DFT results

Task: estimate the SevenNet-0 (machine-learned potential) result for Pt2SSe3 (space group P-1) (remark: doubtful: it includes the strain energy of another functional's geometry).
Answer: ΔE relative to the Pm configuration -0.944 meV per atom

Q: What does HSE06@PBE give for RbAlHf2S5O (space group Amm2)?
A: The computed bandgap energy is 2.02 eV.

Q: What does DFT (PBEsol) give for LiRuZn2 (space group Fm-3m)?
A: The compression modulus is 124 GPa.

Q: What does DFT (PBEsol) give for LaY3O6 (space group Cm) (+1.6% uniaxial deformation along [001], cell otherwise fixed) (remark: doubtful)?
A: The conduction-band effective mass is 1.10 m0.

In the lab, unstrained AlAs (F-43m) shows an electron mass of 0.35 m_e (density-of-states, approximate).
Q: What does r2SCAN meta-GGA give for wurtzite aluminium arsenide (same cell size and shape as GaAs) (remark: doubtful)?
A: The conduction-band effective mass is 0.32 m0.

Task: estimate the PBE+U result for Ca2NiB6O12 (space group R-3).
Answer: V/N 10.4 Å^3/atom

Q: What does PET-OMat-S+D3(BJ) (machine-learned potential) give for hexagonal La2O3 (space group P-3m1) (+3% biaxial strain in the (0001) plane)?
A: The strain energy E_s is 18.34 meV per atom and the direction-averaged in-plane stress σ_ip (positive for tension) is 5.880 GPa.

Q: What does MACE-MPA-0 (machine-learned potential) give for Sr2HfTiO6 (space group I4/m)?
A: The V/N is 13.1 Å^3/atom.

Task: estimate the MACE-MPA-0 (machine-learned potential) result for a 2D slab of ZnSnI4.
Answer: E_form -0.64 eV/atom

Q: What does PBE+D3(BJ) give for GaAl2N3 (space group P3m1) (P3m1 ordering, 33% unlike pairs) (remark: doubtful: it includes the strain energy of another functional's geometry)?
A: The E_form is -1.18 eV/atom.

Task: estimate the DFT-LDA result for V6AlSiC4 (space group P-6m2) (remark: doubtful: it includes the strain energy of another functional's geometry).
Answer: E_form -0.59 eV/atom

Q: What does DFT (PBE) give for Sn2CdSeTe2 (space group P3m1) (remark: without LO-TO splitting)?
A: The top zone-centre optical mode is 133 cm^-1.

Q: What does TPSS give for Ga2AlAs3 (space group I-4m2) (ε_[110] = +2%, uniaxial)?
A: The V/N is 23.5 Å^3/atom.

Task: estimate the MACE-MPA-0 (machine-learned potential) result for Ga2PAs (space group Pmc21) (ε_[010] = +1.2%, uniaxial).
Answer: V/N 22.4 Å^3/atom

When BaTiO3 (Pm-3m) is measured, the volume is 13.14 Å³/atom (298 K, diffraction).
Task: estimate the DFT (PBE) result for cubic perovskite barium titanium oxide.
Answer: V/N 13.0 Å^3/atom

Q: What does PET-OMAD-S (machine-learned potential) give for PbCdSeTe (space group R3m) (under 2 GPa)?
A: The V/N is 26.5 Å^3/atom.

Task: estimate the DFT-LDA result for In2AlN3 (space group Immm).
Answer: isotropic shear modulus μ (Hill approximation) 124.8 GPa and VRH Young's modulus 311.9 GPa

Q: What does DFT (PBE) give for Ta2WCN2 (space group Amm2) (-1.5% uniaxial strain along [010])?
A: The longest Ta–X distance (X = first-shell neighbor) is 2.184 angstrom and the average lateral strain is 0.407 %.

Q: What does SevenNet-0 (machine-learned potential) give for ErHf2Zr (space group Pmm2)?
A: The lowest optical-branch frequency at the BZ center (negative for an imaginary mode) is 35.99 cm^-1.

Task: estimate the DFT (PBEsol) result for Fe5Pt3Ni2 (space group P4/mmm) (under 2.5 GPa).
Answer: density of states within about 0.2 eV of the Fermi energy 0.702 states/eV per atom, DOS spin polarization near E_F -43.53 % and largest atomic spin magnetic moment 2.746 μB

Task: estimate the DFT-LDA result for Cs2PbSnI6 (space group Pmc21) (under biaxial strain of -0.75% in the (001) plane).
Answer: conduction-band effective mass 0.46 m0

Task: estimate the DFT (PBEsol) result for K2Sr3La2O7 (space group Immm) (+2.4% uniaxial deformation along [100], cell otherwise fixed).
Answer: computed bandgap energy 2.27 eV

Q: What does PET-OMAD-S (machine-learned potential) give for Au2Ag7Sn3 (space group Amm2)?
A: The E_form is 0.06 eV/atom.

Task: estimate the DFT (PBE) result for VMo4Si3 (space group I4/mcm).
Answer: V/N 14.1 Å^3/atom